{"formula": "Ge4SeTe3", "sg": "Pmc21", "case": "+3% biaxial strain in the (001) plane, other dimensions held", "xc": "rev-vdW-DF2", "calculated direct band gap [eV]": 0.623}
{"formula": "HfCd3Se2Br6", "sg": "P2_1/c", "case": "lattice parameters set to Hg3HfSe2Br6 values", "xc": "HSE", "calculated direct band gap [eV]": 3.376}
{"formula": "Zn4HgS3Se2", "sg": "I-4m2", "xc": "MGGAC", "calculated direct band gap [eV]": 2.003}
{"formula": "TaVO5", "sg": "Pmc21", "xc": "HSE", "calculated direct band gap [eV]": 3.150}
{"formula": "zinc-blende CdSe", "sg": "F-43m", "case": "under biaxial strain of +1.6% in the (110) plane", "xc": "r²SCAN", "calculated direct band gap [eV]": 0.892, "measured": "unstrained CdSe (zincblende, F-43m): band gap 1.67 eV"}
{"formula": "Mo2W2SeTe7", "sg": "P3m1", "case": "uniaxial strain ∥ [1-100]: +2%", "xc": "TASK", "calculated direct band gap [eV]": 0.429}
{"formula": "Pb3SnS4", "sg": "C2/c", "case": "-1.5% uniaxial strain along [001]", "xc": "mBJ", "calculated direct band gap [eV]": 0.635}
{"formula": "Pb4SnSe5", "sg": "R-3m", "xc": "GW (G0W0@r2SCAN)", "calculated direct band gap [eV]": 0.386}
{"formula": "trigonal Se", "sg": "P3121", "case": "+4.5% uniaxial strain along [11-20], other dimensions held", "xc": "vdW-DF2", "calculated direct band gap [eV]": 0.794, "measured": "unstrained Se (P3221): smallest direct gap 1.95 eV (at an unstated temperature)"}
{"formula": "C6H4BrNO3", "sg": "P2_1/c", "case": "P = 1 GPa", "xc": "r2SCAN+D3(BJ)", "calculated direct band gap [eV]": 1.607}
{"formula": "NaP3O4Br2", "sg": "Amm2", "xc": "DFT-LDA", "remark": "doubtful: it relaxed to a cell whose proportions differ from the given one's by over 8%", "calculated direct band gap [eV]": 1.377}
{"formula": "In2YNaBr6", "sg": "R3", "xc": "DD-PBE0", "calculated direct band gap [eV]": 4.766}
{"formula": "Sr3SiO", "sg": "Pnma", "case": "+0.75% shear strain between [100] and [010]", "xc": "DFT-LDA", "calculated direct band gap [eV]": 0.258, "measured": "unstrained Sr3SiO (Pnma): band gap 0.84 eV (powder, diffuse reflectance)"}
{"formula": "CaCd3O4", "sg": "Cmmm", "case": "lattice parameters set to Sr3CaO4 values", "xc": "HSE", "calculated direct band gap [eV]": 0.912}
{"formula": "WSe2", "sg": "P-6m2", "xc": "TM", "calculated direct band gap [eV]": 1.627, "measured": "WSe2 (P63/mmc): smallest direct gap 1.69 eV (0 K, reflectance of the A exciton)"}
{"formula": "MgCdSe2", "sg": "P4/mmm", "xc": "HSE12s", "calculated direct band gap [eV]": 1.521}